When SrZn2CdGa (space group I4mm, no. 107) is calculated with PET-MAD-S 1.6 (machine-learned potential), the elastic stiffness c44 is 22.96 GPa, the isotropic Poisson ratio (VRH) is 0.309, the aggregate compressional wave velocity V_P is 3.663 km s⁻¹, the polycrystalline transverse sound velocity is 1.927 km s⁻¹ and the θ_D from the mean sound velocity is 229.7 K. We ran MVS on MgZn5S5Se (space group Cm, no. 8) and found that its harmonic mean of the directional hole effective masses is 0.509 mₑ. When Mn4Zn3GaGe4 (space group Amm2, no. 38) is calculated with MACE-MPA-0 (machine-learned potential), the V/N is 14.9 Å³ per atom. When Mg6In2N (space group P4/mmm) is calculated with MACE-MPA-0 (machine-learned potential), the elastic stiffness c44 is 33.20 GPa, the isotropic Poisson ratio (VRH) is 0.278, the aggregate compressional wave velocity V_P is 4.768 km s⁻¹, the polycrystalline transverse sound velocity is 2.644 km s⁻¹ and the θ_D from the mean sound velocity is 327.3 K. When La2Cu (space group Pnnm, no. 58) is calculated with DFT-PBEsol, the V/N is 29.5 Å³ per atom. When Tl3SeCl (space group C2/m, no. 12) (on the lattice of Tl3SCl) is calculated with DFT (LDA) (remark: doubtful: the gap is so narrow that the bands may be crossed or inverted), the calculated band gap E_g is 0.03 eV. We ran DFT-HSE06 on ScCdGaAl (space group Pmmm) (on the lattice of ScZnGaAl) (remark: without LO-TO splitting) and found that its highest phonon wavenumber at q = 0 (without LO–TO splitting) is 330 cm⁻¹. When TiNi2In (space group Fm-3m) is calculated with r2SCAN+rVV10, the formation energy per atom is -0.39 eV atom⁻¹. In experiments on TiNi2In (Fm-3m), the formation enthalpy is -114 kJ/mol (by high-temperature direct reaction calorimetry). When LiMgPtBi (space group F-43m, no. 216) is calculated with DFT-r2SCAN, the elastic stiffness c44 is 33.41 GPa, the isotropic Poisson ratio (VRH) is 0.385, the aggregate compressional wave velocity V_P is 3.343 km s⁻¹, the polycrystalline transverse sound velocity is 1.448 km s⁻¹ and the θ_D from the mean sound velocity is 184.7 K. When VWB2 (space group Amm2, no. 38) (at 10 GPa) is calculated with DFT-r2SCAN, the calculated band gap E_g is 0.00 eV. When HgSnCl6 (space group R-3, no. 148) is calculated with DFT (LDA), the lowest optical phonon frequency at Γ (imaginary shown as negative) is 46.31 cm⁻¹. When LaAuOS (space group Cmme, no. 67) is calculated with MS0 (remark: doubtful), the m_e* is 0.31 mₑ. When BaAs2B2O7 (space group R32, no. 155) is calculated with N12-SX, the calculated band gap E_g is 5.36 eV. When HfAgPtPd (space group Pmmm, no. 47) is calculated with SevenNet-l3i5 (machine-learned potential) (remark: doubtful: it relaxed to a cell whose proportions differ from the given one's by over 8%), the V/N is 17.0 Å³ per atom. When Cs3RbN6Br2 (space group P4, no. 75) is calculated with DD-RSH-CAM, the calculated minimum direct band gap is 7.152 eV. When LiAgGa2S4 (space group I-42m) is calculated with WC, the V/N is 20.5 Å³ per atom.